First-principles data

Within rVV10, C2H6Cl5SeTa [Cmc21] (remark: doubtful) is found to have a mean electron mass of 4.30 m_e.
Sr4Mg4SnPb3 intermetallic [Pm, No. 6] was studied in LAK (remark: doubtful: it includes the strain energy of another functional's geometry), where its energy of formation equals -0.46 eV/atom.
Within r2SCAN meta-GGA, U2N3 (uranium nitride) [P-3m1, No. 164] (remark: doubtful) is found to have a lowest optical phonon at the zone centre (negative if imaginary) of 99.23 cm⁻¹.
B2NiO6Si [R-3, No. 148] was studied in BLYP, where its net moment equals 0.20 μB/atom.
LaPb2 intermetallic [Cmmm, No. 65] was studied in vdW-DF2, where its density of states within about 0.2 eV of the Fermi level equals 0.560 states/eV per atom.
MnCo2Al4 [R-3m] was studied in DFT-LDA, where its density of states within about 0.2 eV of the Fermi level equals 0.448 states/eV per atom, its spin polarisation near the Fermi level equals -18.27 % and its largest spin moment on one atom equals 2.494 μB.
Within r2SCAN meta-GGA, HgSe [P3221] is found to have a volume of 27.8 Å³/atom. Experimentally, HgSe (F-43m) has a volume of 27.98 Å³/atom (diffraction).
Nb2O9SiY2 [C2/m, No. 12] was studied in DFT (PBEsol), where its volume equals 12.0 Å³/atom.
ordered Mg0.5Cd0.5Zn2Rh4Ge [I4/mmm, No. 139] was studied in HISS, where its calculated band gap equals 0.00 eV.
GeMgO4Zn [Cm, No. 8] (cell parameters taken from MgZnHfO4) was studied in HSE06+BSE (remark: doubtful: a control may not isolate what it is meant to, or may not be quite as described), where its median energy of the optical transitions equals 7.623 eV.
Within HSE06@PBE, CaNO2Ta [P4/mmm, No. 123] is found to have a calculated band gap of 1.87 eV. When CaNO2Ta (Pnma) is measured, the optical gap is 2.4 eV (powder, diffuse reflectance onset).
O6Se2Zr [P-3m1, No. 164] (+3% biaxial strain parallel to (0001)) was studied in rev-vdW-DF2, where its hole mass (harmonic mean over directions) equals 2.111 m_e, its energy relative to the unstrained cell equals 14.79 meV/atom and its mean in-plane stress, positive in tension equals 5.070 GPa.